Computed values

Within GGA-PBE, a neutral Al-on-As antisite in rhombohedral Al2PAs (R3m) (biaxial ε∥ = +1.2% in (0001) ({111} in cubic indices), 28 atoms/cell) is found to have a theoretical widest gap near the Fermi level of 0.448 eV and a theoretical gap between filled and empty levels of 0.068 eV.
A neutral Ga-on-P antisite in monoclinic Ga3AlPAs3 (Pm) (32-atom simulation cell, with respect to the elemental phases) was studied in PBE+D3(BJ) (remark: doubtful: it includes the strain energy of another functional's geometry), where its defect formation energy equals 2.6 eV.
A neutral Cu-on-Al antisite in delafossite CuAlO2 (R-3m) (biaxial ε∥ = +0.8% on (0001), 28 atoms/cell) was studied in r²SCAN, where its net spin moment of the cell equals 2 μB and its largest spin moment on one atom equals 0.818 μB.
Within AM05, a neutral Mg vacancy in trigonal MgCdZnO3 (P3m1) (24-atom simulation cell, with respect to the elemental phases) (remark: doubtful: it includes the strain energy of another functional's geometry) is found to have a defect formation energy of 8.2 eV.
Within HSE06@PBE, a hexagonal MgZnO2(11-20) slab (P-6m2) (3.5 Å slab) is found to have a theoretical band gap of 3.1 eV. When MgZnO2 (alloy, P63mc) is measured, the band gap is 4.5 eV (film).
A neutral Nb-on-Ti antisite in Hf2TiNbN4 (Pmmm) (32-atom cell) was studied in GGA-PBEsol, where its density of states within about 0.4 eV of the Fermi level equals 0.397 states/eV per atom.
Within PBE+D4, a neutral Se vacancy in Cd4SSeTe2 (R3m) (32-atom cell) is found to have a theoretical widest gap near the Fermi level of 0.383 eV and a theoretical gap between filled and empty levels of 0.383 eV.
Within GGA-PBE, neutral H at an interstitial site in tetragonal Ba2LaCu2TaO8 (P4/mmm) (28-atom supercell) is found to have a density of states within about 0.4 eV of the Fermi level of 0.169 states/eV per atom.
triclinic PbSnTe2 (P-1) was studied in HSE, where its theoretical widest gap near the Fermi level equals 0.801 eV and its theoretical gap between filled and empty levels equals 0.801 eV.
a rock-salt GaN(0 0 1) slab (10.6 Å slab) was studied in r²SCAN, where its ionization potential equals 4.8 eV. When GaN (P63mc) is measured, the ionisation energy is 7.5 eV (p-type; sum of electron affinity and band gap).
In5AlSb6 (Pm) was studied in SevenNet-0 (machine-learned potential), where its bulk modulus equals 39 GPa.
Within r²SCAN, a monoclinic RuCo4(0 0 1) slab (C2/m) (15.8 Å slab) is found to have a density of states within about 0.2 eV of the Fermi level of 0.868 states/eV per atom, a spin polarisation near the Fermi level of -34.42 % and a largest spin moment on one atom of 2.027 μB.